Computed values

hexagonal NaInGeS4 (space group P6_3)
functional: LDA
average electron effective mass: 0.18 mₑ

berlinite (AlPO4), -1.5% uniaxial strain along [11-20]
functional: PBEsol
mean strain normal to the load axis: 0.200 %

hexagonal Dy2Ru9Fe3P7 (space group P-6)
functional: PBE
volume: 14.2 Å³/atom

tetragonal MnCr2O4 (space group I4_1md)
functional: rigid-ion Morse (force field)
remark: doubtful
shear modulus (VRH average): 59.56 GPa
Young's modulus E in the Hill approximation: 159.8 GPa
νH: 0.341
speed of sound (longitudinal, polycrystalline): 7.171 km/s
transverse acoustic velocity vT in polycrystalline form: 3.520 km/s
Debye characteristic temperature from elastic data: 529.1 K

monoclinic ordered Hf0.25Zr0.25Ti0.5Si2 (space group Cm), +1.6% biaxial strain in the (001) plane
functional: PBE
electronic density of states near the Fermi level (within about 0.4 eV): 0.298 states/eV per atom
strain energy Es: 7.416 meV/atom
⟨σ∥⟩ (tension positive): 4.691 GPa

Pb2HgSe3 (space group P-3m1)
functional: PET-OMat-S (machine-learned potential)
volume: 28.1 Å³/atom

monoclinic CoPt2NiSi4 (space group Pm), +1.5% biaxial strain in the (001) plane
functional: PBE
lattice parameter along the a axis: 5.454 angstrom
unit cell dimension b: 3.479 angstrom
c-axis lattice parameter: 5.829 angstrom
density ρ: 9.310 g/cm^3
mean nearest-neighbor separation: 2.333 angstrom
shortest Co–neighbor distance in the first coordination shell: 2.293 angstrom

rhombohedral Ba2BiTaO6, -3% biaxial strain in the (10-10) plane
functional: PBE0@PBE
calculated minimum direct band gap: 3.871 eV
expt.: Ba2BiTaO6 (R-3): band gap 3.2 eV (film, 40 nm, optical absorption)

Zr3GeO8 (space group P2/m)
functional: PBE
B0: 196 GPa

rhombohedral CsBiF4 (space group R-3m)
functional: LDA
Debye characteristic temperature from elastic data: 239.9 K

NbS2, two-dimensional crystal
functional: PBEsol
WF: 5.32 eV

orthorhombic ordered BaZr0.5Ti0.5O3 (space group Pmm2), at 4 GPa
functional: PET-OMat-S+D3(BJ) (machine-learned potential)
volume: 13.7 Å³/atom

orthorhombic Ga2Al2N3P (space group Pmm2)
functional: PBE
electronic density of states near the Fermi level (within about 0.2 eV): 0.044 states/eV per atom

Ti8Al4CN3 (space group P-3m1)
functional: PET-OMat-S (machine-learned potential)
volume: 13.5 Å³/atom

CrVS4 (space group P-6m2), +0.75% biaxial strain in the (0001) plane
functional: PBE+D3(BJ)
lattice parameter along the a axis: 3.097 angstrom
c-axis lattice parameter: 11.65 angstrom
density ρ: 3.968 g/cm^3
mean nearest-neighbor separation: 2.316 angstrom
shortest V–neighbor distance in the first coordination shell: 2.333 angstrom
distance from V to its farthest first-shell neighbor: 2.333 angstrom

monoclinic HfSn3S3Se5 (space group Pm), -0.75% biaxial strain in the (001) plane
functional: r²SCAN0
remark: doubtful: the step to a band edge, which was taken from another method's bands, may not hold here
calculated minimum direct band gap: 1.637 eV

ordered W0.5Mo0.5S2, two-dimensional crystal, +2% uniaxial strain in its plane, at right angles to a shortest lattice vector, other dimensions held
functional: Stillinger-Weber (force field)
strain energy Es: 4.007 meV/atom
σ2D (uniaxial, tensile positive): 2.231 N/m

rhombohedral ordered Ge0.2Si0.8 (space group R3m), +3% uniaxial strain along [11-20]
functional: PBE
remark: doubtful: the gap is so narrow that the bands may be inverted
hole eff. mass (directional harmonic avg.): 0.184 mₑ

paraelectric LiNbO3 (space group R-3c), at 12 GPa
functional: GLLB-SC
calculated minimum direct band gap: 5.228 eV
expt.: LiNbO3 (R3c) at ambient pressure: smallest direct gap 4.12 eV (optical absorption)

Co3AgCuIn (space group P3m1)
functional: MACE-MPA-0 (machine-learned potential)
stiffness matrix element C11: 237.1 GPa
stiffness matrix element C12: 102.5 GPa
stiffness matrix element C13: 67.30 GPa
stiffness matrix element C33: 251.4 GPa
stiffness matrix element C44: 20.53 GPa

monoclinic Hf3Si3N8 (space group C2)
functional: GLLB-SC
remark: doubtful
hole eff. mass (directional harmonic avg.): 3.108 mₑ

orthorhombic ordered In0.5Al0.5As0.5Sb0.5 (space group Pmm2)
functional: PBEsol
remark: without LO-TO splitting
top zone-centre optical mode: 323 cm⁻¹

2H-WSe2 (space group P63/mmc)
functional: PBEsol
average electron effective mass: 0.44 mₑ

rhombohedral ordered Ga1.5Al0.5O3 (space group R3)
functional: GFN1-xTB (tight binding)
volume: 10.3 Å³/atom